| crystal | space group | case | functional | remark | result | experiment |
|---|---|---|---|---|---|---|
| W4MoN5 | P-6m2 | +0.5% uniaxial strain along [0001] | MACE-MPA-0 (machine-learned potential) | - | volume 10 Å³/atom | - |
| ordered In$_{0.5}$Al$_{0.5}$N | No. 156 | - | PBEsol | doubtful | mean electronic relative permittivity 6.413; long-wavelength refractive index (mean over directions) 2.532 | - |
| CsCl-type CsAu | No. 221 | +2.4% uniaxial strain along [001] | SevenNet-l3i5+D3(BJ) (machine-learned potential) | - | energy relative to the unstrained cell 1.270 meV/atom; uniaxial stress, positive in tension 0.443 GPa | - |
| Ru4GeSi3 | R3 | +2% biaxial strain in the (0001) plane | PET-OMAD-S (machine-learned potential) | without LO-TO splitting | top optical phonon 407 cm-1 | - |
| SnPt$_2$S$_6$ | No. 162 | +2% biaxial strain in the (0001) plane | rev-vdW-DF2 | - | volume 21 Å³/atom | - |
| NaCuVN$_2$ | No. 115 | - | PET-OMat-S (machine-learned potential) | - | lowest optical phonon at the zone centre (negative if imaginary) 93.90 cm⁻¹ | - |
| ZrSSe | - | 2D slab | PBE | - | ionization energy 5.9 eV | - |
| CoCuNiSn | No. 216 | - | PET-OMat-S (machine-learned potential) | - | elastic constant C11 134.3 GPa; elastic constant C12 148.5 GPa; elastic constant C44 82.80 GPa | - |
| Ba$_2$ZrTiO$_6$ | No. 225 | at 7.5 GPa | r2SCAN | - | theoretical band gap 2.9 eV | Ba2ZrTiO6 (alloy, Pm-3m) at ambient pressure: band gap 3.3 eV (diffuse reflectance) |
| Pb$_2$SnTiO$_6$ | No. 38 | - | PBE | - | density 7.550 g/cm³; mean distance to the nearest neighbour 2.037 Å; lattice constant a 3.869 Å; lattice constant b 7.762 Å; lattice constant c 9.916 Å; mean distance from the Sn site to its 5 nearest neighbours 2.042 Å | - |
| HfW$_2$N$_3$ | No. 10 | - | PBEsol | - | density of states within about 0.4 eV of the Fermi level 0.525 states/eV per atom | - |
| Al3PAs2 | P3m1 | -0.5% biaxial strain in the (0001) plane | PBE0 | - | theoretical smallest direct gap 3.721 eV | - |
| Pb$_2$Zn$_2$S$_3$Se | No. 156 | on the lattice of Cd2Zn2S3Se | PBEsol | - | mean electron mass 0.48 m_e | - |
| Ga$_2$AlP$_3$ | No. 119 | -1.5% biaxial strain in the (001) plane | PBEsol | - | strain normal to the (001) plane 1.400 % | - |
| B3 AlP | - | +1% biaxial strain in the (001) plane | PBE | - | energy relative to the unstrained cell 1.595 meV/atom; mean in-plane stress, positive in tension 1.222 GPa | - |
| simple cubic Se | Pm-3m | at 4.5 GPa | PBE+D3(BJ) | - | volume 21 Å³/atom | Se (P21/c) at ambient pressure: volume 28.47 Å³/atom (173 K, diffraction) |
| CsMgF$_3$ | No. 221 | +3% uniaxial strain along [111], other dimensions held | HSEsol | - | theoretical smallest direct gap 8.693 eV | - |
| K$_2$MgSnO$_4$ | No. 216 | - | PBE | - | volume 22 Å³/atom | - |
| MnSe | Fm-3m | - | HSE06 | - | net moment 2.5 μB/atom | - |
| BaGeZr$_2$O$_6$ | No. 25 | - | PBEsol | - | lowest optical phonon at the zone centre (negative if imaginary) -157.0 cm⁻¹; mean electronic relative permittivity 5.193; long-wavelength refractive index (mean over directions) 2.279 | - |
| CaZnO$_2$ | No. 160 | - | PBEsol | - | density 3.944 g/cm³; mean distance to the nearest neighbour 2.028 Å; lattice constant a 3.447 Å; lattice constant c 16.87 Å; mean distance from the Ca site to its 4 nearest neighbours 2.182 Å | - |
| Pb$_2$TiNbO$_6$ | No. 123 | - | PBE | - | density 8.264 g/cm³; mean distance to the nearest neighbour 2.157 Å; lattice constant a 4.029 Å; lattice constant c 8.060 Å; mean distance from the Pb site to its 12 nearest neighbours 2.852 Å | - |
| ZrW$_4$C$_5$ | No. 187 | - | MACE-MPA-0 (machine-learned potential) | without LO-TO splitting | top optical phonon 629 cm-1 | - |
| Zn$_2$Sc$_2$AlGaO$_8$ | No. 6 | - | MACE-MPA-0 (machine-learned potential) | - | energy of formation -2.7 eV/atom | - |